Computed values

HSE06 hybrid DFT predicts that tetragonal GaNaSiO₄ [I-4, #82] has a ρ_calc of 3.200 g/cc, a mean nearest-neighbor separation of 1.767 Å, a unit-cell edge length a of 4.971 Å, a lattice constant c of 7.763 Å and an average Si-site bond length (4 nearest neighbors) of 1.630 Å.

HSE06 hybrid DFT gives monoclinic ordered Ge₀.₅Si₀.₅O₂ [Cc, #9] a calculated E_g of 6.5 eV.

PET-OMat-S (machine-learned potential) gives RuAl7 [Fmmm] an isotropic shear modulus μ (Hill approximation) of 54.44 GPa, a Hill-averaged Young's modulus of 139.7 GPa, a ν (Hill average) of 0.283, a polycrystalline longitudinal sound velocity of 6.784 km/s, a shear sound speed (polycrystalline) of 3.730 km/s and a Debye temperature (elastic) of 497.7 K.

In the lab, unstrained HgSe (F-43m) shows a highest zone-centre phonon of 132 cm⁻¹ (far-infrared reflectivity). GGA-PBEsol gives HgSe [P3221] (-1.5% uniaxial strain along [1-100]) (remark: without LO-TO splitting) a highest optical phonon frequency at Γ of 211 cm^-1.

Measurements on unstrained GeO2 (P42/mnm) find a static permittivity of 14.5 (single crystal, in the basal plane, infrared reflectance). GGA-PBEsol gives α-cristobalite GeO2 [P41212] (+1.5% uniaxial strain along [100]) a static k value of 6.

GGA-PBEsol gives rhombohedral NbAu₃S₃Te [R3m, #160] an effective mass of electrons of 0.26 m₀.

r2SCAN meta-GGA gives monoclinic CdRuSrH₆ [Cm, #8] an average Sr-site bond length (10 nearest neighbors) of 2.586 Å.

r2SCAN+D3(BJ) predicts that rhombohedral Sb [R-3m] (+2.25% shear strain between [1-100] and [0001]) has a DOS near E_F (about ±0.2 eV) of 0.054 states/eV per atom.

GGA-PBEsol predicts that tetragonal SnRhBaGe₂ [I4mm, #107] has a lowest Γ-point phonon frequency excluding acoustic modes (imaginary reported as negative) of 82.85 cm^-1, an ab-plane electron-phonon resistivity at 300 K of 23.87 uOhm cm, a c-axis ρ_e-ph at 300 K of 20.46 uOhm cm, a λ of 0.328 and an electronic MFP λ_e (T = 300 K) of 10.19 nm.

When unstrained GaAs0.5Sb0.5 (alloy, F-43m) is measured, the band gap is 0.81 eV. HSE06 hybrid DFT gives monoclinic ordered GaAs₀.₅Sb₀.₅ [Cm, #8] (+1.5% [100] uniaxial strain) a calculated direct gap E_g,dir of 0.673 eV.

GGA-PBEsol predicts that orthorhombic ZnHg₃S₂Te₂ [Pmm2, #25] ((001) biaxial strain, ε = -2.4%) has an average volume per atom of 28 Å3/atom.

PET-OMAD-S (machine-learned potential) predicts that orthorhombic W₃Ta [Immm, #71] ((001) biaxial strain, ε = +2%) has an average volume per atom of 16 Å3/atom.

DFT-LDA gives TaCrIr10 [C2/m] a net magnetic moment μ of 0.1 Bohr magnetons per atom.

r2SCAN meta-GGA gives hexagonal AlAg₃B₈ [P6/mmm, #191] a DOS near E_F (about ±0.4 eV) of 0.214 states/eV per atom.

r2SCAN meta-GGA predicts that orthorhombic Ga₂InZnSr [Imm2, #44] has a unit-cell edge length a of 4.407 Å, a lattice constant b of 4.414 Å, a lattice constant c of 11.40 Å, a ρ_calc of 6.102 g/cc and a mean nearest-neighbor separation of 2.744 Å.

Experiment gives Au0.5Pt0.5 (alloy) a band gap of 0 eV (metallic, no gap). GW (G₀W₀@PBEsol) gives AuPt [P-6m2] a calculated E_g of 0.0 eV.